Within MACE-MPA-0 (machine-learned potential), Sr2PbZrO6 (space group Fm-3m) is found to have a shear modulus (VRH average) of 65.93 GPa, a Young's modulus (Voigt–Reuss–Hill average) of 170.7 GPa, a C11 of 259.1 GPa, a C12 of 78.17 GPa, a C44 of 53.25 GPa and a Poisson's ratio from the Hill-averaged bulk and shear moduli of 0.294. hexagonal Cl2KPPb2 (space group P-6m2, no. 187) was studied in PET-MAD-S 1.6 (machine-learned potential), where its C44 equals 17.67 GPa. Within GGA-PBEsol, YC6 (space group P63/mmc) is found to have a volumetric mass density of 3.782 g/cc, an avg. NN distance r_NN of 1.609 Å, a unit cell dimension a of 4.326 Å, a unit cell dimension c of 8.723 Å and an avg. NN distance at the Y site (12 neighbors) of 2.614 Å. Within GGA-PBE, rhombohedral barium titanate (ε_biax = +3% in the (0001) plane, all other strains zero) (remark: without LO-TO splitting) is found to have a highest Γ-point phonon frequency of 551 cm⁻¹. Experimentally, unstrained BaTiO3 (R3m) has a highest zone-centre phonon of 522 cm⁻¹ (single crystal, Raman scattering). Within r²SCAN, Pb3ZrTi2O9 (space group Pmm2) (-2% biaxial strain in the (100) plane) is found to have a volume per atom of 13 Å³/atom. tetragonal Ca2Cl3PSn (space group P4/mmm, no. 123) (cell parameters taken from Ca2SnPBr3) was studied in r²SCAN, where its avg. NN distance r_NN equals 2.939 Å and its avg. NN distance at the Cl site (4 neighbors) equals 2.958 Å. Within PBE+rVV10L, orthorhombic NbO4V (space group Cmmm, no. 65) (biaxially strained by +1% in the (010) plane) is found to have a magnetic moment per atom of 0.3 μB/atom. Within GGA-PBE, cubic InN (indium nitride) (space group Fm-3m, no. 225) (cell parameters taken from PrN) is found to have a Poisson's ratio from the Hill-averaged bulk and shear moduli of 0.221. Within SevenNet-l3i5 (machine-learned potential), rutile tin dioxide (space group P42/mnm, no. 136) (at 4.5 gigapascals) is found to have a volume per atom of 12 Å³/atom. In experiments on SnO2 (P42/mnm) at ambient pressure, the volume is 11.92 Å³/atom (diffraction). orthorhombic MoW (space group Cmme, no. 67) (biaxially strained by +2% in the (010) plane) was studied in r²SCAN, where its DOS within ~0.2 eV of E_F equals 0.514 states/eV per atom, its mean Fermi speed equals 7.505 10⁵ m/s, its strain energy E_s equals 18.16 meV/atom and its average in-plane stress (tensile positive) equals 8.897 GPa. Within GGA-PBEsol, tetragonal NiPd2PtSi4 (space group P4mm, no. 99) is found to have a formation enthalpy of -0.6 eV per atom. Within HSE06@PBE, Pb3SSe2 (space group P-3m1) is found to have a calculated energy band gap of 0.6 eV. CrMnIr2B2 (space group Amm2) was studied in GGA-PBE, where its magnetic moment per atom equals 0.3 μB/atom. Na4Ag2Mn3O6 (space group C2/c) was studied in PBE+U, where its magnetic moment per atom equals 0.0 μB/atom. Within PBE+U, cubic Mn7O12Y (space group Im-3, no. 204) is found to have a magnetic moment per atom of 1.4 μB/atom. cubic Hf3N4 (hafnium(IV) nitride) (space group I-43d, no. 220) was studied in r²SCAN, where its calculated minimum direct energy gap equals 2.323 eV. Measurements on Hf3N4 (cubic (c-Hf3N4), I-43d) find a band gap of 1.8 eV. Within PBE+U, rhombohedral Ag3F6Mn (space group R-3, no. 148) is found to have a volume per atom of 16 Å³/atom. Within vdW-DF2, fcc Ir (space group Fm-3m) is found to have a B_0 of 244 GPa. When it is measured, the bulk modulus is 371 GPa (polycrystal, 298 K). Within GGA-PBE, trigonal AlGa2N3 (space group P3m1, no. 156) ([11-20] axis strained uniaxially by +1.5%) is found to have a calculated minimum direct energy gap of 2.507 eV. Experiment gives AlGa2N3 (alloy, P63mc) a band gap of 4.09 eV (film, photoluminescence peak). monoclinic CdCu2O3 (space group Cm, no. 8) was studied in PBE+D2, where its DOS within ~0.4 eV of E_F equals 0.786 states/eV per atom. Within GGA-PBE, tetragonal O5SiW (space group I4mm, no. 107) (remark: doubtful) is found to have a CBM effective mass of 1.04 mₑ. hcp silver (space group P63/mmc, no. 194) was studied in RPBE, where its volume per atom equals 19 Å³/atom. Experiment gives it a volume of 17.81 Å³/atom (diffraction). Within GGA-PBE, trigonal GaIn3P4 (space group P3m1, no. 156) (remark: doubtful: it includes the strain energy of another functional's geometry) is found to have a formation enthalpy of -0.3 eV per atom. Within GGA-PBE, a 2D form of MnBr2 (manganese(II) bromide) (cell parameters taken from FeBr2) is found to have a largest local magnetic moment (spin contribution) of 4.385 Bohr magnetons. RbCuVN2 (space group P-4m2) was studied in r²SCAN, where its magnetic moment per atom equals 0.2 μB/atom. Within GGA-PBE, Al3BAs4 (space group P-43m) (remark: doubtful) is found to have a static dielectric constant κ of 13. Within r²SCAN+rVV10, MgSnO3 (space group R-3) (on the lattice of MgTiO3) is found to have a calculated minimum direct energy gap of 4.441 eV. Within HSE, trigonal In2SSe2 (space group P-3m1, no. 164) (biaxially strained by +2% in the (0001) plane) is found to have a calculated energy band gap of 0.7 eV. hexagonal CuO (cupric oxide) (space group P63/mmc, no. 194) (at 1 gigapascals) was studied in LDA (remark: doubtful), where its DOS within ~0.4 eV of E_F equals 0.903 states/eV per atom. Within LDA, a 2D form of MoReS4 (strained -1.6% along both in-plane axes) is found to have an E_vac − E_F of 4.7 eV. Within LDA, brizziite (sodium antimonate) (biaxially strained by +0.5% in the (0001) plane) (remark: doubtful) is found to have a direction-averaged hole mass m_h (harmonic mean) of 4.414 mₑ. tetragonal SSeSn2 (space group P4/mmm, no. 123) was studied in SevenNet-l3i5 (machine-learned potential), where its C44 equals 12.44 GPa.